Simulation summary

hexagonal GaTe (P63/mmc), sheet, 2 layers by r²SCAN+D3(BJ) -> calculated E_gap 1.08 eV [expt.: GaTe (P63/mmc): smallest direct gap 1.45 eV (film, optical transmission)]
β-Si3N4 (P63/m) by PW91 -> calculated E_gap 4.33 eV [expt.: Si3N4 (amorphous): band gap 4.8 eV (photoelectron spectroscopy)]
ScAlN2 (R-3m) by PBE+D2 -> calculated E_gap 0.81 eV
MgSiN2 (magnesium silicon nitride) (R3m), (11-20) surface, 6.2 Å thin film by HSE06@PBE -> calculated E_gap 2.94 eV [expt.: bulk MgSiN2 (wurtzite-type superstructure, orthorhombic, Pna21): band gap 5.6 eV (powder, X-ray absorption and emission spectroscopy)]
Ti2CTe2 (I4/mmm), sheet, 3 layers by DFT (LDA) -> calculated E_gap 0.00 eV
In2SbBi (P21/m), (010) surface, 9.7 Å film by DFT-PBE -> calculated E_gap 0.00 eV
tetragonal zirconia, (100) surface, 5.4 Å thin film by HSE06@PBE -> calculated E_gap 4.41 eV [expt.: bulk ZrO2 (tetragonal, P42/nmc): band gap 5.8 eV]
Al4P2AsSb (R3m), (11-20) surface, 6.1 Å film by revPBE (remark: doubtful: the gap is so narrow that the bands may be crossed or inverted) -> calculated E_gap 0.08 eV
Sb4Se3Te3 (P2/m), isolated sheet, 2 ML by rev-vdW-DF2 -> calculated E_gap 0.22 eV [expt.: bulk Sb2Se1.5Te1.5 (alloy): optical gap 0.09 eV (optical properties)]
Pt12Pd2Au (C2/m) by DFT-PBEsol -> calculated E_gap 0.00 eV
WMo2S3Se3 (Cm), isolated sheet, 2 ML by HSEsol -> calculated E_gap 1.41 eV
Cu2O (Pn-3m), (111) surface, 9.8 Å film by DFT-PBEsol -> calculated E_gap 0.54 eV [expt.: bulk Cu2O (cubic cuprite, Pn-3m): band gap 2.17 eV (4 K, optical spectroscopy)]